{"compound": "Li3AuBr4", "space_group": "I4/mmm", "method": "DFT (PBE)", "volume [Å³/atom]": 22.6}
{"compound": "cubic CsPbBr3", "method": "RPBE", "calculated band gap [eV]": 1.57}
{"compound": "TaVO5", "space_group": "P2/m", "method": "DFT (r2SCAN)", "calculated smallest direct gap [eV]": 1.296}
{"compound": "GaSn11", "space_group": "Cm", "method": "DFT (r2SCAN)", "density of states within about 0.4 eV of the Fermi level [states/eV per atom]": 0.422}
{"compound": "ordered AlP0.5As0.5", "space_group": "R3m", "method": "DFT (r2SCAN)", "formation energy [eV/atom]": -0.68}
{"compound": "ZnSe", "space_group": "P4/nmm", "method": "PBE+D3(BJ)", "density [g/cm³]": 5.604, "mean distance to the nearest neighbour [Å]": 2.514, "lattice constant a [Å]": 4.064, "lattice constant c [Å]": 5.179, "shortest distance from Zn to another atom [Å]": 2.514, "lab value": "ZnSe (zincblende, F-43m): density = 5.261 g/cm³"}
{"compound": "ordered Pb4CdS2.5Te2.5", "space_group": "Cm", "system": "uniaxial strain ε = +2% along [100]", "method": "SevenNet-0 (machine-learned potential)", "energy relative to the unstrained cell [meV/atom]": 1.361, "uniaxial stress, positive in tension [GPa]": 0.741}
{"compound": "Ni", "space_group": "Fm-3m", "method": "DFT (PBE)", "elastic constant C12 [GPa]": 160.7, "elastic constant C44 [GPa]": 133.0, "largest spin moment on one atom [μB]": 0.659, "Poisson's ratio (Hill average)": 0.292, "longitudinal speed of sound in a polycrystal [km/s]": 6.066, "transverse speed of sound in a polycrystal [km/s]": 3.285, "lab value": "C12 = 154.9 GPa (single crystal, 300 K), C44 = 118.5 GPa (single crystal, 298 K, demagnetised), ordered moment = 0.6 μB (fcc, for Ni, 0 K, neutron diffraction), Poisson's ratio = 0.31 (polycrystal, 295 K), longitudinal speed of sound = 5700 m/s, or 5.7 km/s (293 K), transverse speed of sound = 2.989 km/s (polycrystal, ultrasonic)"}
{"compound": "InAl2P2As", "space_group": "Imm2", "method": "GFN1-xTB (tight binding)", "lowest optical phonon at the zone centre (negative if imaginary) [cm⁻¹]": 51.01}
{"compound": "Na5InS4", "space_group": "P21/m", "system": "+0.75% biaxial strain parallel to (010)", "method": "WC", "calculated smallest direct gap [eV]": 2.051}
{"compound": "MgCuO2", "space_group": "P-6m2", "method": "SevenNet-l3i5 (machine-learned potential)", "bulk modulus [GPa]": 125}
{"compound": "KNbO3", "space_group": "Amm2", "system": "+4.5% shear strain between [001] and [010]", "method": "DFT (PBE)", "remark": "without LO-TO splitting", "highest zone-center phonon [cm-1]": 633, "lab value": "unstrained KNbO3 (orthorhombic perovskite, Amm2): highest zone-centre phonon = 600 cm⁻¹ (ceramic, 300 K, Raman)"}
{"compound": "ZrTi2VSi4", "space_group": "Pmmm", "method": "DFT (PBEsol)", "density of states within about 0.2 eV of the Fermi level [states/eV per atom]": 0.570}
{"compound": "BaPbTi2O6", "space_group": "I4mm", "method": "GLLB-SC", "calculated band gap [eV]": 3.47}
{"compound": "AlIn5N6", "space_group": "Cm", "method": "DFT (PBE)", "remark": "doubtful: the gap is so narrow that the bands may be crossed or inverted", "calculated smallest direct gap [eV]": 0.023}
{"compound": "Sb4Al2N3As3", "space_group": "P3m1", "method": "DFT (PBEsol)", "volume [Å³/atom]": 20.7}
{"compound": "Ag9CuIn2Sn4", "space_group": "Cm", "system": "uniaxial strain ε = +3% along [100]", "method": "MACE-MPA-0 (machine-learned potential)", "energy relative to the unstrained cell [meV/atom]": 1.390, "uniaxial stress, positive in tension [GPa]": 0.706}
{"compound": "B2 ScCd", "space_group": "Pm-3m", "system": "under an applied pressure of 1 GPa", "method": "DFT (PBEsol)", "density of states within about 0.2 eV of the Fermi level [states/eV per atom]": 1.055, "mean Fermi velocity [10⁵ m/s]": 3.340}
{"compound": "Al3PAs2", "space_group": "P3m1", "system": "-3% uniaxial strain along [11-20]", "method": "PBE0", "calculated band gap [eV]": 2.48}
{"compound": "Cs2SiF6", "space_group": "Fm-3m", "system": "+1% uniaxial strain along [111]", "method": "DFT-LDA", "energy relative to the unstrained cell [meV/atom]": 0.168, "uniaxial stress, positive in tension [GPa]": 0.293}
{"compound": "TiTaAl4", "space_group": "Amm2", "system": "uniaxial strain ε = -1% along [010]", "method": "DFT (r2SCAN)", "density of states within about 0.2 eV of the Fermi level [states/eV per atom]": 0.380}
{"compound": "ordered Ge0.75Sn0.25", "space_group": "P21/m", "system": "+1.6% biaxial strain parallel to (001)", "method": "DFT (PBEsol)", "density of states within about 0.2 eV of the Fermi level [states/eV per atom]": 0.143, "energy relative to the unstrained cell [meV/atom]": 4.382, "mean in-plane stress, positive in tension [GPa]": 1.770}
{"compound": "WPtTe4", "space_group": "P2/m", "method": "rSCAN", "remark": "doubtful: it includes the strain energy of another functional's geometry", "formation energy [eV/atom]": -0.05}
{"compound": "TiSiO4", "space_group": "Pmc21", "method": "MACE-MPA-0 (machine-learned potential)", "remark": "without LO-TO splitting", "highest zone-center phonon [cm-1]": 1066}
{"compound": "CaV2O6", "space_group": "C2/m", "system": "under an applied pressure of 1.5 GPa", "method": "DFT (PBE)", "hole mass (harmonic mean over directions) [m_e]": 3.090}
{"compound": "TaC", "space_group": "F-43m", "method": "r2SCAN+rVV10", "formation energy [eV/atom]": -0.22, "lab value": "TaC (Fm-3m): formation enthalpy = -144.63 kJ/mol (298 K)"}
{"compound": "Mg2ZnO3", "space_group": "C2/m", "system": "C2/m-ordered, unlike-pair fraction 44%", "method": "revTPSS", "remark": "doubtful: it includes the strain energy of another functional's geometry", "formation energy [eV/atom]": -2.31}
{"compound": "CuAl", "space_group": "P4/mmm", "method": "PBEsol+D3(BJ)", "calculated band gap [eV]": 0.00, "lab value": "CuAl (body-centered orthorhombic): band gap = 0 eV (metallic, no gap)"}
{"compound": "LaMn4Zn8", "space_group": "I4/mmm", "method": "DFT (PBEsol)", "density [g/cm³]": 7.482, "mean distance to the nearest neighbour [Å]": 2.610, "lattice constant a [Å]": 8.847, "lattice constant c [Å]": 5.000, "mean distance from the Zn site to its first shell of neighbours [Å]": 2.778}
{"compound": "CsOs2O6", "space_group": "Fd-3m", "system": "+1.5% biaxial strain parallel to (001)", "method": "DFT (r2SCAN)", "density of states within about 0.4 eV of the Fermi level [states/eV per atom]": 0.620, "energy relative to the unstrained cell [meV/atom]": 5.077, "mean in-plane stress, positive in tension [GPa]": 3.853}
{"compound": "AlBN2", "space_group": "P3m1", "system": "under an applied pressure of 8 GPa", "method": "rev-vdW-DF2", "lattice constant a [Å]": 2.757, "lattice constant c [Å]": 13.82, "density [g/cm³]": 3.605, "mean distance to the nearest neighbour [Å]": 1.656, "shortest distance from Al to its first shell of neighbours [Å]": 1.793, "longest distance from Al to its first shell of neighbours [Å]": 1.861}
{"compound": "ordered NaTa0.5Nb0.5O3", "space_group": "Amm2", "method": "revPBE", "formation energy [eV/atom]": -2.41}